First-principles data

[PET-OMAD-S (machine-learned potential)] B2 caesium chloride: incompressibility = 18 GPa; vs expt.: bulk modulus 18.2 GPa (isothermal, zero pressure)
[DFT (PBE)] Na (elemental sodium) in Im-3m: incompressibility = 8 GPa; vs expt.: bulk modulus 6.8 GPa (experimental value quoted from Kittel's table)
[DFT (PBE)] antifluorite dilithium sulfide in Fm-3m, external pressure of 10 GPa: incompressibility = 77 GPa; vs expt.: Li2S (Fm-3m) at ambient pressure: bulk modulus 41 GPa
[PET-OMat-S (machine-learned potential)] TiTaN in P3m1: incompressibility = 221 GPa
[DFT (PBEsol)] ordered K0.75Na0.25I in Pm-3m: incompressibility = 13 GPa
[DFT (PBEsol)] Li2AlZn in Pmma, superlattice with a 2 + 2 repeat: incompressibility = 49 GPa
[PET-OMAD-S (machine-learned potential)] Li2AuSn in F-43m, external pressure of 4 GPa: incompressibility = 82 GPa
[DFT (PBEsol)] NbWMo2 in Fm-3m: incompressibility = 268 GPa
[PET-OMAD-S (machine-learned potential)] ordered Cs0.25K0.75F in Pm-3m: incompressibility = 28 GPa
[PET-OMat-S (machine-learned potential)] NbRuRhAl in P4mm: incompressibility = 205 GPa
[PET-OMAD-S (machine-learned potential)] cubic perovskite rubidium trifluorozincate: incompressibility = 78 GPa
[DFT (PBEsol)] zinc blende magnesium selenide: incompressibility = 48 GPa; vs expt.: MgSe (Fm-3m): bulk modulus 62.8 GPa (powder, energy-dispersive X-ray diffraction under pressure)
[PET-MAD-S 1.6 (machine-learned potential)] K2PdF4 (potassium tetrafluoropalladate(II)) in P4/mmm: incompressibility = 25 GPa
[DFT (PBEsol)] VTa3N4 in P-6m2: incompressibility = 354 GPa
[DFT (PBEsol)] zinc blende copper monochloride: incompressibility = 63 GPa; vs expt.: bulk modulus 38.1 GPa (powder, high-pressure neutron diffraction)
[PBE+D3(BJ)] SiC (carborundum) in Cmmm, under +4.5% shear between [010] and [100]: incompressibility = 116 GPa; vs expt.: unstrained SiC (phase not stated): bulk modulus 221 GPa
[MACE-MPA-0 (machine-learned potential)] NiAs-type nickel monotelluride: incompressibility = 93 GPa; vs expt.: bulk modulus 103 GPa
[DFT (PBE)] B2 cobalt monoaluminide in Pm-3m: incompressibility = 180 GPa; vs expt.: bulk modulus 162 GPa
[PET-OMAD-S (machine-learned potential)] Mg2ZnTe3 in I-4m2: incompressibility = 39 GPa
[DFT (PBEsol)] wurtzite Si0.5Ge0.5 in P63mc, biaxially strained by +3.6% in the (0001) plane: incompressibility = 61 GPa
[PET-OMAD-S (machine-learned potential)] NaSnN in P63mc: incompressibility = 56 GPa
[PET-OMat-S+D3(BJ) (machine-learned potential)] YPS4 (yttrium thiophosphate) in I-4: incompressibility = 29 GPa
[MACE-MPA-0 (machine-learned potential)] TiAgAl2 in P4/mmm: incompressibility = 119 GPa
[DFT (PBEsol)] half-Heusler niobium iron antimonide: incompressibility = 184 GPa